First-principles data

According to r2SCAN meta-GGA, La4Cu3Ge (space group Pmm2) has a mean Bader charge (La) of 1.15 e, a mean Bader charge (Cu) of -1.04 e and a mean Bader charge (Ge) of -1.47 e.
According to r2SCAN meta-GGA, Y2MgIn (space group P4/mmm) has a width of hyperbolic range of 0.07 eV and a mean interband ε2 from 800 to 2500 nm of 25.
At the r2SCAN meta-GGA level, RbCd(CO3)F (space group P-6c2) shows a shear modulus of 19.1 GPa, a Young's modulus of 50.7 GPa, a Poisson ratio of 0.33, a density of 4.29 g/cm³, a hydrostatic bulk modulus of 48.4 GPa and a universal anisotropy index of 0.32.
At the r2SCAN meta-GGA level, Sc4PS3 (space group I4/mmm) shows a colour CIELAB (L*) of 52, a colour CIELAB (a*) of 37, a colour CIELAB (b*) of 9 and a colour CIELAB (C*) of 38.
According to HSE06 hybrid DFT, MnBPO4(OH)2 (space group P3_221) has a calculated least direct gap of 6.02 eV.
According to r²SCAN+rVV10, K2N3 (space group Fdd2) has a plasma frequency of 2.31 eV, a rms Fermi velocity of 5.99 ×10⁵ m/s, a resistivity times mean free path of 54.8 ×10⁻¹⁶ Ω m², a lowest plasma frequency of 0.41 eV, a highest plasma frequency of 2.85 eV and a resistivity times mean free path along best axis of 36.0 ×10⁻¹⁶ Ω m².
According to r2SCAN meta-GGA, Pd4PtCu3 (space group Pmma) has a states at the Fermi level of 0.67 per eV per atom.
At the r2SCAN meta-GGA level, FeCoSb4 (space group P2/m) shows a states at the Fermi level of 0.20 per eV per atom.
At the r2SCAN meta-GGA level, Sr2PtSn3 (space group Cm) shows a plasma frequency of 2.56 eV, a rms Fermi velocity of 4.90 ×10⁵ m/s, a resistivity times mean free path of 38.8 ×10⁻¹⁶ Ω m², a lowest plasma frequency of 2.01 eV, a highest plasma frequency of 2.87 eV and a resistivity times mean free path along best axis of 30.3 ×10⁻¹⁶ Ω m².
At the r²SCAN+U level, Fe5Ti3O12 (space group P1) shows an energy above hull of 28 meV/atom and a density of 4.89 g/cm³.
According to r2SCAN meta-GGA, Sr3Fe2Cu2As4 (space group P2/c) (remark: metallic, and in good metals electrons carry most of the heat) has a bulk over shear modulus of 1.59, a longitudinal sound speed of 4.65 km/s, a transverse sound speed of 2.72 km/s, a mean sound speed of 3.02 km/s, a Debye temperature of 321 K and a minimum lattice thermal conductivity of 0.72 W/(m K).
At the r2SCAN meta-GGA level, La2Rh2Sn (space group Immm) shows a mean Bader basin volume (La) of 22.2 Å³, a mean Bader basin volume (Rh) of 23.4 Å³ and a mean Bader basin volume (Sn) of 26.1 Å³.
According to r²SCAN+rVV10, C10H4Cl4N2O2 (space group C2/c) has a volume of 13 Å³/atom. As measured, it has a volume of 13.57 Å³/atom (173 K, diffraction).
According to r2SCAN meta-GGA, Ba3Mg4In2 (space group C2/m) has a mean Bader basin volume (Ba) of 32.5 Å³, a mean Bader basin volume (Mg) of 25.9 Å³ and a mean Bader basin volume (In) of 56.3 Å³.
According to r2SCAN meta-GGA, Ba3Ni2P4 (space group C2/m) has an energy of formation of -0.9 eV/atom.
At the r2SCAN meta-GGA level, Ti2Ni2In (space group P42/mnm) shows a nearest neighbours (Ni–Ni) of 2.47 Å, a nearest neighbours (Ti–Ni) of 2.51 Å and a nearest neighbours (Ni–In) of 2.72 Å.